Computed values

DD-PBE0 gives Cs3Au3P2 in R-3m (+1.5% uniaxial strain along [11-20]) a theoretical smallest valence-to-conduction band gap at the same k-point of 2.046 eV. HSEsol gives Zn7Se5Te2 in R3m a theoretical smallest valence-to-conduction band gap at the same k-point of 1.385 eV. GW (G0W0@HSE06) predicts that AgCuZnSiSe4 in I-4 has a theoretical smallest valence-to-conduction band gap at the same k-point of 2.036 eV. rVV10 predicts that HfSSe in P21/m has a theoretical smallest valence-to-conduction band gap at the same k-point of 0.839 eV. HSE gives ScIn3AlN5 in R3m (+3% uniaxial strain along [1-100]) a theoretical smallest valence-to-conduction band gap at the same k-point of 1.376 eV, an E(ε) − E(0) of 6.776 meV per atom and a uniaxial stress (+ tensile, − compressive) of 5.164 GPa. HLE16 predicts that Cd2Zn2S3Se in R3m has a theoretical smallest valence-to-conduction band gap at the same k-point of 2.585 eV. HSE predicts that lanthanum fluoride selenide in P4/nmm (on the lattice of LaSF) has a theoretical smallest valence-to-conduction band gap at the same k-point of 1.799 eV. In the lab, unstrained LaSeF (P4/nmm) shows a band gap of 2.2 eV. evGW0@r²SCAN gives ScAlN2 in P3m1 (at 2.5 GPa) a theoretical smallest valence-to-conduction band gap at the same k-point of 4.929 eV. HSE predicts that diindium pentatelluride in I4/m (-4.5% biaxial strain in the (001) plane) has a theoretical smallest valence-to-conduction band gap at the same k-point of 1.393 eV, an E(ε) − E(0) of 16.92 meV per atom and an avg. in-plane stress (+ = tension) of -2.044 GPa. r²SCAN predicts that Ca2HgPb in Fm-3m (remark: doubtful: the gap is so narrow that the bands may be crossed or inverted) has a theoretical smallest valence-to-conduction band gap at the same k-point of 0.134 eV. GGA-PBEsol predicts that Y2In2AlN5 in R-3m (+1.5% shear strain between [0001] and [11-20]) has a theoretical smallest valence-to-conduction band gap at the same k-point of 1.617 eV. evGW0@r²SCAN predicts that Zn2OS in Cm has a theoretical smallest valence-to-conduction band gap at the same k-point of 2.531 eV.